PBEsol run on SnSi7 in Amm2 (remark: without LO-TO splitting) finished: maximum zone-center phonon frequency (no LO-TO splitting) = 484 cm-1
HSE06 run on VAgSi2 in P4/mmm (remark: without LO-TO splitting) finished: maximum zone-center phonon frequency (no LO-TO splitting) = 388 cm-1
SevenNet-0 (machine-learned potential) run on BaCaBiTaO6 in Cm, No. 8 (remark: without LO-TO splitting) finished: maximum zone-center phonon frequency (no LO-TO splitting) = 727 cm-1
vdW-DF3-opt2 run on hexagonal WN in P-6m2, No. 187, under biaxial strain of +2% in the (10-10) plane (remark: without LO-TO splitting) finished: maximum zone-center phonon frequency (no LO-TO splitting) = 445 cm-1
r2SCAN run on BeSe in P42/mnm, No. 136, ε_[001] = +2%, uniaxial (remark: without LO-TO splitting) finished: maximum zone-center phonon frequency (no LO-TO splitting) = 555 cm-1; vs experiment: BeSe (F-43m): highest zone-centre phonon = 501 cm⁻¹ (film, Raman scattering)
PBEsol run on Rb2NaCaF6 in Fm-3m, No. 225, at 9 GPa (remark: without LO-TO splitting) finished: maximum zone-center phonon frequency (no LO-TO splitting) = 526 cm-1
r2SCAN run on InAlO3 in R3m, No. 160 (remark: without LO-TO splitting) finished: maximum zone-center phonon frequency (no LO-TO splitting) = 671 cm-1
r2SCAN run on Pb2ZnSnTe4 in R-3m (remark: without LO-TO splitting) finished: maximum zone-center phonon frequency (no LO-TO splitting) = 133 cm-1
r2SCAN run on Na4H2O2BrCl in Pm, No. 6, ε_[010] = -3%, uniaxial (remark: without LO-TO splitting) finished: maximum zone-center phonon frequency (no LO-TO splitting) = 3763 cm-1
r2SCAN run on CuSnSb2 in Cmmm (remark: without LO-TO splitting) finished: maximum zone-center phonon frequency (no LO-TO splitting) = 189 cm-1
MACE-MPA-0 (machine-learned potential) run on ordered MgS0.25Se0.25Te0.5 in P3m1, No. 156 (remark: without LO-TO splitting) finished: maximum zone-center phonon frequency (no LO-TO splitting) = 350 cm-1
PBEsol run on Ta2V2W3 in R-3m, No. 166 (remark: without LO-TO splitting) finished: maximum zone-center phonon frequency (no LO-TO splitting) = 273 cm-1
PBEsol run on RbInSe in Cmcm, No. 63, ε_[010] = +1%, uniaxial (remark: without LO-TO splitting) finished: maximum zone-center phonon frequency (no LO-TO splitting) = 178 cm-1
SevenNet-0 (machine-learned potential) run on trigonal BaSi2 in P-3m1, No. 164, under biaxial strain of -1.5% in the (10-10) plane (remark: without LO-TO splitting) finished: maximum zone-center phonon frequency (no LO-TO splitting) = 270 cm-1; vs experiment: BaSi2 (orthorhombic, Pnma): highest zone-centre phonon = 486 cm⁻¹ (film, Raman microscopy)
r2SCAN run on ZrAuCd4 in P6/mmm (remark: without LO-TO splitting) finished: maximum zone-center phonon frequency (no LO-TO splitting) = 168 cm-1
HSE06 run on Ta2WSiC4 in P3m1, -0.8% biaxial strain in the (0001) plane (remark: without LO-TO splitting) finished: maximum zone-center phonon frequency (no LO-TO splitting) = 760 cm-1
r2SCAN run on HfTiSi in P4/nmm, +2.4% uniaxial strain along [110], other dimensions held (remark: without LO-TO splitting) finished: maximum zone-center phonon frequency (no LO-TO splitting) = 355 cm-1
PBEsol run on ScCu2GaO4 in P-3m1, +2.25% biaxial strain in the (0001) plane (remark: without LO-TO splitting) finished: maximum zone-center phonon frequency (no LO-TO splitting) = 737 cm-1
r2SCAN run on ordered Cd0.25Hg0.25Zn0.5Se in P-42m, No. 111, shear strain of +3% between the [110] and [001] directions (remark: without LO-TO splitting) finished: maximum zone-center phonon frequency (no LO-TO splitting) = 199 cm-1
r2SCAN run on Y2Mn2Ga in Cmmm, No. 65 (remark: without LO-TO splitting) finished: maximum zone-center phonon frequency (no LO-TO splitting) = 339 cm-1
r2SCAN run on CsRbK2I4 in P2/m, at 4 GPa (remark: without LO-TO splitting) finished: maximum zone-center phonon frequency (no LO-TO splitting) = 165 cm-1
PBEsol run on ordered WGe0.25Si1.75 in Pmm2, No. 25 (remark: without LO-TO splitting) finished: maximum zone-center phonon frequency (no LO-TO splitting) = 454 cm-1
PBEsol run on VWIr2 in Cmmm, No. 65 (remark: without LO-TO splitting) finished: maximum zone-center phonon frequency (no LO-TO splitting) = 250 cm-1
PBEsol run on ZnPbF6 in R-3, No. 148, ε_[1-100] = +1%, uniaxial (remark: without LO-TO splitting) finished: maximum zone-center phonon frequency (no LO-TO splitting) = 523 cm-1